Computed values

- Co2PdNi4 in R3m: PBEsol calculated band-gap energy 0.0 eV
- HgPb2Br4 in C2/m, (110) surface, 12.7 Å film: HSEsol calculated band-gap energy 2.5 eV
- InBi3Te4 in I4/mmm, (1 0 0) surface, 16.0 Å film: HSE03 calculated band-gap energy 0.0 eV
- IrGe in Pnma, (1 1 0) surface, 6.0 Å film: HSE03 calculated band-gap energy 0.0 eV; vs experiment: bulk IrGe (Pnma): band gap 0 eV (a metal, no gap)
- Au2Ag12In5, (100)-oriented slab, about 13 Å thick (on the ordered crystal's own axes), with Sn for the outermost In: PBEsol calculated band-gap energy 0.0 eV
- CaTlI3 in P21/m, sheet, 2 layers: HISS+SOC calculated band-gap energy 3.8 eV
- BaZn in Pm-3m, (1 1 0) surface, 5.6 Å film: r²SCAN calculated band-gap energy 0.0 eV
- NaLi2LaP2 in P-3m1, (11-20) surface, 4.3 Å film: PBEsol calculated band-gap energy 1.3 eV
- AlInV2O8 in C2/m: evGW@r²SCAN calculated band-gap energy 6.5 eV
- Fe4PdNi7 in P-1, (0 0 1) surface, 6.1 Å film: PBEsol calculated band-gap energy 0.0 eV
- Ba2GaSnAs in P21/m: HSE06 calculated band-gap energy 0.3 eV
- HfNbTi2O8 in Cmmm, (010) surface, 10.0 Å film: HISS (remark: doubtful) calculated band-gap energy 1.0 eV
- HfTi2N2 in Immm, (1 0 0) surface, 4.6 Å film: HSE06 calculated band-gap energy 0.0 eV
- Cd2CoAs2O8 in P-1: HSE06 calculated band-gap energy 2.6 eV
- W2Ga2Al7 in C2/m: HSE06 calculated band-gap energy 0.0 eV
- Au4Sn2Bi3 in C2/m: PBEsol calculated band-gap energy 0.0 eV